Calculated properties

LiGaS$_{2}$ [R3m]
functional: MACE-MPA-0 (machine-learned potential)
atomic volume: 18.1 A^3/atom
expt.: LiGaS2 (Pna21): volume = 20.01 Å³/atom (diffraction)

ScVSiGe [Pmc21]
functional: PET-OMAD-S (machine-learned potential)
remark: without LO-TO splitting
highest Γ-point phonon frequency: 425 1/cm

Ta$_{5}$As$_{4}$ [I4/m]
functional: DFT-LDA
electronic DOS in a window of about ±0.4 eV centered on the Fermi energy: 0.363 states/eV per atom

IrNi3GeSi3 [Pm]
functional: vdW-DF
electronic DOS in a window of about ±0.4 eV centered on the Fermi energy: 0.288 states/eV per atom

TiSi [Cmmm], Ge substituting for Si, 12.5% Ge
functional: DFT (PBEsol)
cell length a: 3.619 Å
lattice parameter b: 4.165 Å
c-axis lattice parameter: 3.792 Å
average distance from the dopant site to its 12 nearest neighbors: 2.754 Å
change in average atomic volume: 1.171 %

Zr$_{6}$CN$_{5}$ [C2/m]
functional: PET-MAD-S 1.6 (machine-learned potential)
atomic volume: 12.3 A^3/atom

thortveitite (Sc$_{2}$Si$_{2}$O$_{7}$) [C2/m], (110) surface, 10.2 Å slab
functional: DFT (PBE)
IP: 7.17 eV

Ag [Fm-3m], Zn substituting for Ag, 1 in 27
functional: DFT (PBE)
cell length a: 4.141 Å
average distance from the dopant site to its 12 nearest neighbors: 2.903 Å
change in average atomic volume: -0.674 %

ordered ZnTe$_{0.5}$Se$_{0.5}$ [P-4m2], substitutional chlorine on the selenium site, 1-in-8 replacement
functional: DFT-LDA
remark: doubtful: it includes the strain energy of another functional's geometry
energy of substitution: 0.94 eV

Sn$_{2}$Pb$_{3}$SSe$_{4}$ [Cm], substitutional indium on the lead site (site 1 of 3), 16.7% In substitution
functional: SCAN
computed energy separation between the highest filled and lowest empty states: 0.000 eV

ordered Ga$_{0.8}$Al$_{0.2}$P [Imm2]
functional: DFT (PBE)
atomic volume: 20.9 A^3/atom

ScInAlN$_{3}$ [P3m1], neutral vacant aluminum site, 24-atom supercell, referenced to the pure elements
functional: PET-OMat-S (machine-learned potential)
defect formation enthalpy ΔH$_{f}$: 6.91 eV

TlSbTe$_{2}$ [R-3m], (11-20) surface, 11.2 Å slab
functional: DFT (PBE)
remark: doubtful: the gap is so narrow that the bands may be crossed or inverted
computed lowest direct band-gap energy E$_{dir}$: 0.250 eV

GeSb$_{2}$S$_{4}$ [R3m]
functional: DFT-LDA
computed largest eigenvalue gap in the neighborhood of the Fermi level: 0.211 eV
computed energy separation between the highest filled and lowest empty states: 0.211 eV

Cd₄TeSSe₂ [Cm]
functional: MACE-MPA-0+D3(BJ) (machine-learned potential)
formation enthalpy: -0.53 eV per atom

B2 AuZn, (110) surface, 13.5 Å slab
functional: WC
remark: doubtful: it includes the strain energy of another functional's geometry
surface energy γ: 1.22 J/m^2

CoZnOS [P3m1], (11-20) surface, 5.2 Å slab
functional: DFT (PBEsol)
magnetization M: 0.75 Bohr magnetons per atom

B2 NiMn [Pm-3m], (110) surface, 6.1 Å slab
functional: DFT (PBEsol)
electronic DOS in a window of about ±0.2 eV centered on the Fermi energy: 0.756 states/eV per atom
spin polarization near the Fermi level: -18.37 %
maximum spin magnetic moment on a single atom: 3.535 Bohr magnetons

ordered Sc$_{0.8}$Al$_{0.2}$N [C2/m], (100) surface, 4.5 Å slab
functional: DFT (PBE)
surface energy γ: 3.35 J/m^2

CoNiGeSi [Pmc2$_{1}$], (010) surface, 5.7 Å slab
functional: DFT-LDA
work function φ: 4.67 eV

Al$_{3}$GaPAs$_{2}$Sb [Cm]
functional: GFN1-xTB (tight binding)
atomic volume: 22.9 A^3/atom

ordered Hf$_{0.5}$Ti$_{0.5}$O$_{2}$ [Cm], substitutional nitrogen on the oxygen site (next to 1 Hf and 2 Ti), 12.5% N substitution
functional: rSCAN
total spin magnetic moment of the cell: 1 Bohr magnetons
maximum spin magnetic moment on a single atom: 0.572 Bohr magnetons

C38-type MnAlGe, (100) surface, 9.6 Å slab
functional: DFT (PBE)
work function φ: 4.55 eV

BaSeS$_{3}$ [P2$_{1}$/m]
functional: DFT (PBEsol)
electron effective mass: 0.41 m_0